Ba2Mn2FeCoP4 (space group C222), at 9 GPa; PET-OMAD-S (machine-learned potential) (remark: without LO-TO splitting); highest phonon wavenumber at q = 0 (without LO–TO splitting) 464 cm⁻¹
IrRuCaAs2 (space group No. 119); HSE06 hybrid DFT; softest optical mode frequency at q = 0 (negative if unstable) 116.0 cm⁻¹
In3Al3PAs5 (space group P3m1); DFT (PBEsol); S-wave velocity of the polycrystalline material 2.646 km/s; elastic Debye temperature θD 300.5 K
Al2NP (space group No. 26), -1% biaxial strain in the (010) plane; ωB97X; theoretical minimum direct energy gap 6.413 eV
BP (space group No. 187), -2% uniaxial strain along [1-100]; GFN1-xTB (tight binding); softest optical mode frequency at q = 0 (negative if unstable) -273.9 cm⁻¹
In2Ga3P3Se3 (space group Pmm2); r2SCAN meta-GGA; formation energy per atom -0.57 eV/atom
PbNa2Cl6 (space group No. 164); r2SCAN meta-GGA (remark: doubtful: two programs disagree under PBEsol); harmonic average of the effective mass of holes over crystal directions 1.935 m_e
TaW2 (space group No. 65); PET-OMat-S (machine-learned potential) (remark: without LO-TO splitting); highest phonon wavenumber at q = 0 (without LO–TO splitting) 201 cm⁻¹
Na2Li2BaP2 (space group R-3m); DFT (PBEsol) (remark: without LO-TO splitting); highest phonon wavenumber at q = 0 (without LO–TO splitting) 357 cm⁻¹
Ga2VTa (space group No. 38), +1.6% biaxial strain in the (001) plane; r²SCAN+SOC; average volume per atom 15.6 Å^3/atom
Zn2Pt3Mo (space group No. 123); DFT-LDA; N(E) within ~0.4 eV of EF 0.435 states/eV per atom
Na2H4O2BrI (space group No. 25); r²SCAN+D3(BJ)-ATM; static relative permittivity 5.0
Pb4GeCSn2 (space group No. 160); rev-vdW-DF2; average volume per atom 33.6 Å^3/atom
CaK2IBr3 (space group No. 8), +2% uniaxial strain along [010]; DFT (PBEsol); E_strained − E_unstrained 1.182 meV atom⁻¹; uniaxial stress σ (positive in tension) 0.555 GPa
TeS2 (space group P-3m1), +3% biaxial strain in the (0001) plane, other dimensions held; rev-vdW-DF2; E_strained − E_unstrained 15.54 meV atom⁻¹; average in-plane stress (tensile positive) 3.204 GPa
Sc2MnS2Se2 (space group No. 1); r²SCAN+rVV10; total magnetic moment per atom 0.71 Bohr magnetons per atom
LaYCN2O2 (space group P3m1), at 20 GPa; vdW-DF-cx; softest optical mode frequency at q = 0 (negative if unstable) 93.94 cm⁻¹
Ag2O (space group Cmcm); r2SCAN meta-GGA; average volume per atom 15.7 Å^3/atom; vs experiment: Ag2O (Pn-3m): volume = 17.98 Å³/atom (diffraction)
ZnSnBaSb2 (space group No. 36); PET-OMAD-S (machine-learned potential); average volume per atom 29.7 Å^3/atom
NbLuMg2O6 (space group No. 146); HSE06 hybrid DFT; theoretical band gap 5.42 eV
Cd2MnS3 (space group P63mc), +3% biaxial strain in the (11-20) plane; HSE06 hybrid DFT (remark: not the ground state); softest optical mode frequency at q = 0 (negative if unstable) 27.62 cm⁻¹
La2Ga2TeSe3 (space group Pm); TPSSh; average volume per atom 25.7 Å^3/atom
NiYB2 (space group No. 38), +2.25% uniaxial strain along [100], other dimensions held; SCAN+rVV10; theoretical band gap 0.00 eV
PtTe2 (space group No. 164), -0.8% biaxial strain in the (0001) plane; r2SCAN meta-GGA; cell parameter a 4.014 Å; D_calc 9.549 g/cm³; mean nearest-neighbour (NN) spacing 2.698 Å; shortest Pt–X distance (X in the first shell) 2.698 Å; maximum first-shell bond length around platinum 2.698 Å; relative change in the (0001) interplanar spacing 1.724 %; vs experiment: unstrained PtTe2 (CdI2 type, P-3m1): a = 4.018, c = 5.212 Å; unstrained PtTe2 (moncheite, P-3m1): density = 10.16 g/cm³